Calculated properties

orthorhombic Cr₃ReB₄ (Imm2)
functional: DFT-PBE
formation energy: -0.44 eV/atom

stibioclaudetite (SbAsO₃)
functional: r²SCAN+D4
formation energy: -1.38 eV/atom

cubic calcium metasilicate perovskite
functional: r²SCAN0
formation energy: -3.14 eV/atom
observed: CaSiO3 (wollastonite, P-1): formation enthalpy -1634 kJ/mol (298 K, derived from calorimetric measurements)

monoclinic ZnGe(PO₄)₂ (C2/m)
functional: DFT-HSE06
formation energy: -2.03 eV/atom

TiMnP (P-62m)
functional: DFT-r2SCAN
formation energy: -1.03 eV/atom

monoclinic Pb₅O₄S (P2₁/m)
functional: r²SCAN+rVV10
formation energy: -1.13 eV/atom

W2HI5 (Amm2)
functional: r²SCAN+U+rVV10
formation energy: -0.08 eV/atom

trigonal Cs₃Pd₃Tl₄ (P3m1)
functional: DFT-r2SCAN
formation energy: -0.16 eV/atom

cubic ZrOTe (P2₁3)
functional: r²SCAN+rVV10
formation energy: -2.23 eV/atom

LaAcMo2N6 (R3)
functional: r²SCAN+D4
formation energy: -1.16 eV/atom

orthorhombic Dy₂SeS₂ (Pnma)
functional: DFT-PBE
formation energy: -2.00 eV/atom

cubic Cs₂SbBr₆ (Fm3̄m)
functional: HSEsol
formation energy: -1.24 eV/atom
observed: Cs2SbBr6 (I41/amd): formation enthalpy -268.3 kcal/mol (298 K)

orthorhombic Cs₂Tl₇I₉ (Fmm2)
functional: DFT-PBE
formation energy: -0.82 eV/atom

cubic Cs₂PdGeCl₆ (Fm3̄m)
functional: r²SCAN+rVV10
formation energy: -1.50 eV/atom

trigonal BaCrReO₆ (P312)
functional: r²SCAN+U
formation energy: -2.40 eV/atom

monoclinic KAgAuP₃ (Cc)
functional: r²SCAN+rVV10
formation energy: -0.26 eV/atom

tetragonal RhZnGa₂ (P4₂/mnm)
functional: DFT-r2SCAN
formation energy: -0.43 eV/atom

orthorhombic RhSbSe (Pmn2₁)
functional: r²SCAN+D4
formation energy: -0.63 eV/atom

Cu2B3PS4 (P1)
functional: DFT-PBE
formation energy: -0.27 eV/atom

tetragonal Cs₂TlTaSe₄ (I4̄2m)
functional: r²SCAN+rVV10
formation energy: -1.13 eV/atom

monoclinic Cu₂NiSiO₅ (C2/m)
functional: r²SCAN+U
formation energy: -1.65 eV/atom

trigonal LuCuZnAs₂ (P3m1)
functional: DFT-r2SCAN
formation energy: -0.75 eV/atom

tetragonal La326 (I4/mmm)
functional: DFT-r2SCAN
formation energy: -2.78 eV/atom

cubic Na₃NbS₄ (I4̄3m)
functional: DFT-PBE
formation energy: -1.10 eV/atom

tetragonal CdZnSiTe₄ (I4̄)
functional: HSEsol
formation energy: -0.36 eV/atom

zircon-type lutetium phosphate (I4₁/amd)
functional: PBE0
formation energy: -3.15 eV/atom
observed: formation enthalpy -1956 kJ/mol, or -3.378 eV/atom (powder, 298.15 K, oxide-melt solution calorimetry)

rhombohedral CoSCl (R3m)
functional: r²SCAN+rVV10
formation energy: -0.71 eV/atom

tetragonal K₂Yb₂Sb₂F (I4/mmm)
functional: DFT-r2SCAN
formation energy: -1.58 eV/atom

cubic Cs₂CaYbF₆ (Fm3̄m)
functional: DFT-PBE
formation energy: -3.37 eV/atom

La2Lu4O9 (C2/m)
functional: DFT-HSE06
formation energy: -3.54 eV/atom

KYMgCl6 (P312)
functional: r²SCANh
formation energy: -2.38 eV/atom

rhombohedral Ti₆BiSb (R3̄)
functional: DFT-PBE
formation energy: -0.25 eV/atom